{"compound": "Ag2AlBTe3Se", "space_group": "P1, #1", "method": "DFT-HSE06", "calculated band gap [eV]": 2.03}
{"compound": "La3As2S", "space_group": "Immm, #71", "method": "HISS", "calculated band gap [eV]": 0.00}
{"compound": "Si2SnGe", "space_group": "Cc", "system": "+1% uniaxial strain along [001]", "method": "DFT-PBEsol", "calculated band gap [eV]": 0.39}
{"compound": "La2O2Se", "space_group": "P-3m1", "system": "at 0.5 GPa", "method": "optB88-vdW", "calculated band gap [eV]": 2.42}
{"compound": "SrS", "space_group": "R3m, #160", "lab value": "SrS (rock salt, Fm-3m): band gap = 4.3 eV (indirect)", "method": "sX-LDA", "calculated band gap [eV]": 3.04}
{"compound": "Sc3CuAl3Si2", "space_group": "P-62m, #189", "method": "DFT-r2SCAN", "calculated band gap [eV]": 0.00}
{"compound": "Mg2ScAg", "space_group": "F-43m, #216", "method": "DFT-r2SCAN", "calculated band gap [eV]": 0.00}
{"compound": "SrPbS2", "space_group": "R-3m, #166", "method": "DFT-HSE06", "calculated band gap [eV]": 2.48}
{"compound": "LaHgBiO", "space_group": "P4/nmm, #129", "method": "DFT-PBEsol", "calculated band gap [eV]": 0.00}
{"compound": "RbInO2", "space_group": "R-3m, #166", "system": "on the lattice of KInO2", "method": "CAM-B3LYP", "calculated band gap [eV]": 7.04}
{"compound": "CdZn4Se5", "space_group": "R3m, #160", "lab value": "Cd0.2Zn0.8Se (alloy, zincblende, F-43m): band gap = 2.37 eV (film, 300 K, spectroscopic ellipsometry)", "method": "rev-vdW-DF2", "calculated band gap [eV]": 0.70}
{"compound": "O3-NiO2", "method": "PBEsol+DMFT", "calculated band gap [eV]": 1.18}